{"formula": "Au2Ag7", "sg": "#12", "xc": "HISS", "density of states within about 0.4 eV of the Fermi level [states/eV per atom]": 0.208}
{"formula": "Al3Co5ZnSi6", "sg": "#12", "case": "middle one of the dopant pairs", "xc": "HSE06", "density of states within about 0.4 eV of the Fermi level [states/eV per atom]": 0.163}
{"formula": "Ta2V2C3", "sg": "P-1", "case": "Hf substituting for Ta, 1 in 10", "xc": "optB88-vdW", "density of states within about 0.4 eV of the Fermi level [states/eV per atom]": 0.502}
{"formula": "NiPdGe", "sg": "#129", "xc": "rev-vdW-DF2", "density of states within about 0.4 eV of the Fermi level [states/eV per atom]": 0.229}
{"formula": "AlW2V3", "sg": "#123", "xc": "HSE06", "density of states within about 0.4 eV of the Fermi level [states/eV per atom]": 0.530}
{"formula": "In2Mg3Ca3", "sg": "#189", "xc": "rev-vdW-DF2", "density of states within about 0.4 eV of the Fermi level [states/eV per atom]": 0.663}
{"formula": "Si7C5Ge2", "sg": "#44", "case": "neutral native silicon interstitial, 28-site supercell", "xc": "HSE06", "density of states within about 0.4 eV of the Fermi level [states/eV per atom]": 0.094}
{"formula": "Sn2Cd2MgSe5", "sg": "#8", "xc": "vdW-DF", "density of states within about 0.4 eV of the Fermi level [states/eV per atom]": 0.054}
{"formula": "SnSiC2", "sg": "R3m", "case": "Bi substituting for Sn, 1 in 7", "xc": "PBEsol+D3(BJ)", "density of states within about 0.4 eV of the Fermi level [states/eV per atom]": 0.139}
{"formula": "Zn3BaP3", "sg": "#223", "case": "neutral phosphorus antisite on the zinc site, 28-site supercell", "xc": "HSE06", "density of states within about 0.4 eV of the Fermi level [states/eV per atom]": 0.087}
{"formula": "Cr2Ti2CN3", "sg": "#166", "xc": "r²SCAN", "density of states within about 0.4 eV of the Fermi level [states/eV per atom]": 0.489, "spin polarisation near the Fermi level [%]": 39.36, "largest spin moment on one atom [μB]": 2.371}
{"formula": "WB", "sg": "C2/c", "case": "F substituting for B, 1 in 14", "xc": "PBEsol", "density of states within about 0.4 eV of the Fermi level [states/eV per atom]": 0.390}
{"formula": "NaCl-type neptunium monoantimonide", "xc": "r²SCAN", "density of states within about 0.4 eV of the Fermi level [states/eV per atom]": 1.698, "spin polarisation near the Fermi level [%]": 94.29, "largest spin moment on one atom [μB]": 3.737, "expt.": "ordered moment = 2.5 μB (polycrystal, for Np)"}
{"formula": "AgPd2Y5", "sg": "#69", "case": "neutral palladium vacancy defect, 32-site supercell", "xc": "HISS", "density of states within about 0.4 eV of the Fermi level [states/eV per atom]": 0.830}
{"formula": "anti-CdI2-type ditantalum carbide", "case": "cadmium dopant on a tantalum site, site fraction 1/18", "xc": "r²SCAN", "density of states within about 0.4 eV of the Fermi level [states/eV per atom]": 0.267}
{"formula": "Nb2TaTi3Ge4", "sg": "#38", "xc": "OFR2", "density of states within about 0.4 eV of the Fermi level [states/eV per atom]": 0.436}
{"formula": "PdRh2Ti", "sg": "#123", "case": "neutral titanium vacancy defect, 32-site supercell", "xc": "PBEsol", "density of states within about 0.4 eV of the Fermi level [states/eV per atom]": 0.916}
{"formula": "tungsten diphosphide (WP2)", "sg": "#36", "case": "silver dopant on a tungsten site, x_Ag = 12.5%", "xc": "PBEsol", "density of states within about 0.4 eV of the Fermi level [states/eV per atom]": 0.270}
{"formula": "NiTa", "sg": "#129", "xc": "vdW-DF2", "density of states within about 0.4 eV of the Fermi level [states/eV per atom]": 0.614}
{"formula": "Al8CoSc2", "sg": "#123", "xc": "MS1", "density of states within about 0.4 eV of the Fermi level [states/eV per atom]": 0.314}
{"formula": "Ge5Si4C", "sg": "#8", "case": "neutral silicon vacancy defect (site 3 of 4), 30-site supercell", "xc": "r2SCAN+SOC", "density of states within about 0.4 eV of the Fermi level [states/eV per atom]": 0.260}
{"formula": "Fe3Co5", "sg": "R-3m", "xc": "PBEsol", "density of states within about 0.4 eV of the Fermi level [states/eV per atom]": 0.983, "spin polarisation near the Fermi level [%]": -65.90, "largest spin moment on one atom [μB]": 2.729}
{"formula": "In4Ni2Sc3", "sg": "#174", "case": "neutral nickel vacancy defect (9-fold site), 27-site supercell", "xc": "HSE06", "density of states within about 0.4 eV of the Fermi level [states/eV per atom]": 0.302}
{"formula": "Ni9TaSb2", "sg": "#123", "case": "tungsten dopant on a tantalum site, site fraction 1/4", "xc": "optB88-vdW", "density of states within about 0.4 eV of the Fermi level [states/eV per atom]": 0.717}
{"formula": "Pb2FeTaO6", "sg": "Amm2", "case": "neutral Pb vacancy, 30-atom cell", "xc": "PBEsol", "remark": "not the ground state; doubtful: the moment doesn't fit the electron count, so bands are partly filled on this k-mesh", "density of states within about 0.4 eV of the Fermi level [states/eV per atom]": 0.214, "spin polarisation near the Fermi level [%]": -34.66, "net spin moment of the cell [μB]": 11.86, "largest spin moment on one atom [μB]": 3.221}
{"formula": "La2Ir2Cu", "sg": "C2/m", "case": "Hf substituting for La, 1 in 12", "xc": "HSE06", "density of states within about 0.4 eV of the Fermi level [states/eV per atom]": 0.462}
{"formula": "InNiNb4C2", "sg": "#187", "xc": "OFR2", "density of states within about 0.4 eV of the Fermi level [states/eV per atom]": 0.509}
{"formula": "WYO4", "sg": "#65", "xc": "PBEsol", "density of states within about 0.4 eV of the Fermi level [states/eV per atom]": 0.439}
{"formula": "AlB2-type VB2", "sg": "P6/mmm", "xc": "r²SCAN", "density of states within about 0.4 eV of the Fermi level [states/eV per atom]": 0.370}
{"formula": "IrZr3N", "sg": "#63", "case": "neutral zirconium antisite on the iridium site, 30-site supercell", "xc": "PBEsol", "density of states within about 0.4 eV of the Fermi level [states/eV per atom]": 0.671}
{"formula": "ordered Ag3In0.5Al0.5", "sg": "#123", "case": "platinum dopant on a silver site (next to 8 Ag, 2 Al and 2 In), site fraction 1/24", "xc": "OFR2", "density of states within about 0.4 eV of the Fermi level [states/eV per atom]": 0.325}
{"formula": "AgCu6In", "sg": "P-6m2", "xc": "HISS", "density of states within about 0.4 eV of the Fermi level [states/eV per atom]": 0.188}